Q: What does r2SCAN with spin–orbit coupling give for the dysprosium copper tungsten oxide DyCuW2O8 [P-1] (remark: The undoped crystal's own electrons and holes change the coefficient by 10 μV/K or more up to 10¹⁸ per cm³ at 900 K, and the second set's often at heavier doping and lower temperature too. Those values hang on the gap, and on giving electrons and holes the same relaxation time. r2SCAN usually makes a gap too narrow. In the DFT code and without spin-orbit coupling, HSE06 gives these bands a gap of 2.37 eV)?
A: The undoped Seebeck coefficient at 600 K is -574 uV/K and the undoped Seebeck coefficient at 900 K is -437 uV/K.

Q: What does DFT-r2SCAN give for the lithium ytterbium fluoride LiYbF4 [I41/a]?
A: The averaged Li self-IFC is 70 N/m, the averaged Yb self-IFC is 286 N/m and the averaged F self-IFC is 112 N/m.

Q: What does DFT-r2SCAN give for the silver magnesium fluoride Ag2MgF4 [Cmmm]?
A: The frequency of the strongest IR mode is 400 cm-1, the maximum IR mode intensity is 249 km/mol, the total integrated IR intensity is 1400 km/mol and the highest infrared-active longitudinal optical mode frequency is 517 cm-1.

Task: estimate the DFT-r2SCAN result for the indium iridium selenide InIrSe3 [C2/m] (300 K).
Answer: median group velocity of heat-carrying phonons along the direction of highest thermal conductivity 1.7 km/s and median τ of heat-carrying phonons along the κ_max direction 57 ps

Q: What does r2SCAN+U give for the zinc manganese tantalum oxide Zn2MnTa2O8 [C2/c] (300 K)?
A: The phonon frequency below which 50% of the heat is carried is 48 cm-1 and the phonon frequency below which 90% of the heat is carried is 170 cm-1.

Task: estimate the r2SCAN with spin–orbit coupling result for 2H-PbI2.
Answer: relaxation-time-normalized electrical conductivity of the undoped crystal at 900 K 0.00013 ×10¹⁸ per Ω m s

Q: What does r2SCAN+rVV10 give for 2H-SnS2 (300 K)?
A: The lattice heat conductivity is 11 W/(m·K), the phonon thermal conductivity of the isotopically pure crystal is 12 W/(m·K), the lattice thermal conductivity at a grain size of 100 nm is 6.5 W/(m·K), the phonon thermal diffusivity is 7.0 mm²/s, the constant-volume volumetric heat capacity ρc_v is 1.63 MJ/(m³ K) and the anharmonic phonon linewidth as a percentage of phonon frequency (weighted by heat capacity) is 1.9.
In the lab, SnS2 (P-3m1) shows a thermal conductivity of 3.45 W/(m K) (nanostructure, 16 nm, in the basal plane, 295 K, microfabricated thermoelectric measurement platform).

Task: estimate the DFT-r2SCAN result for the europium iridium germanide EuIrGe2 [Cmcm].
Answer: lattice vibrational free energy at 50 K 23 meV/atom, lattice vibrational free energy at 100 K 17 meV/atom, lattice vibrational free energy at 200 K -8 meV/atom, lattice vibrational free energy at 298 K -44 meV/atom, lattice vibrational free energy at 600 K -199 meV/atom and lattice vibrational free energy at 1000 K -465 meV/atom

Task: estimate the HSE06 with spin–orbit coupling result for n-type carriers in La2GeMoO8 [I-4].
Answer: absolute Seebeck coefficient S(T = 600 K) at doping level N = 1e+18 cm⁻³ -756 uV/K, absolute Seebeck coefficient S(T = 600 K) at doping level N = 1e+19 cm⁻³ -557 uV/K, absolute Seebeck coefficient S(T = 600 K) at doping level N = 1e+20 cm⁻³ -360 uV/K and absolute Seebeck coefficient S(T = 600 K) at doping level N = 1e+21 cm⁻³ -168 uV/K

Task: estimate the r2SCAN+rVV10 and HSE06 result for the potassium manganese sulfide K6MnS4 [P63mc].
Answer: largest thickness-shear coupling k² 6.9 %, largest thin-film piezoelectric coefficient e_31,f 0.33 C m⁻² and max. energy harvesting FoM 1.7 GPa

Q: What does DFT-r2SCAN give for Cu2AlSe2S [Cc] (300 K)?
A: The median MFP of heat-carrying phonons is 200 nm, the median phonon group velocity (heat-carrying modes) is 2.4 km/s and the κ-weighted median phonon relaxation time is 64 ps.

Task: estimate the DFT-r2SCAN result for the magnesium chromium nitride Mg2CrN3 [Cmc21] (600 K).
Answer: lattice heat conductivity 12 W/(m·K), phonon thermal conductivity of the isotopically pure crystal 12 W/(m·K), lattice thermal conductivity at a grain size of 100 nm 8.3 W/(m·K), phonon thermal diffusivity 3.7 mm²/s, constant-volume volumetric heat capacity ρc_v 3.21 MJ/(m³ K) and anharmonic phonon linewidth as a percentage of phonon frequency (weighted by heat capacity) 2.6

Q: What does DFT-r2SCAN give for Ga5P3Te2S [Pmm2]?
A: The powder SHG coefficient is 54.0 pm/V, the maximum SHG coefficient d for parallel pump and harmonic polarizations is 80.4 pm/V and the Miller's ratio is 0.100 pm/V.

Task: estimate the DFT-r2SCAN result for the strontium platinum oxide SrPtO3 [Cmcm].
Answer: energy above the hull (EAH) 0.0 meV/atom, E_coh 4.92 eV atom⁻¹, mass density 8.82 g/cm3 and energy of formation including the spin-orbit interaction -1.740 eV atom⁻¹

Q: What does HSE06 with spin–orbit coupling give for n-type carriers in MgIn2Se2S2 [R-3m]?
A: The absolute Seebeck coefficient S(T = 900 K) at doping level N = 1e+18 cm⁻³ is -416 uV/K, the absolute Seebeck coefficient S(T = 900 K) at doping level N = 1e+19 cm⁻³ is -226 uV/K and the absolute Seebeck coefficient S(T = 900 K) at doping level N = 1e+20 cm⁻³ is -81 uV/K.

Q: What does r2SCAN+rVV10 give for InAlSe3 [Cmc21] (at 600 K)?
A: The lattice heat conductivity is 1.5 W/(m·K), the phonon thermal conductivity of the isotopically pure crystal is 1.5 W/(m·K), the lattice thermal conductivity at a grain size of 100 nm is 1.1 W/(m·K), the phonon thermal diffusivity is 0.93 mm²/s, the constant-volume volumetric heat capacity ρc_v is 1.58 MJ/(m³ K) and the anharmonic phonon linewidth as a percentage of phonon frequency (weighted by heat capacity) is 4.7.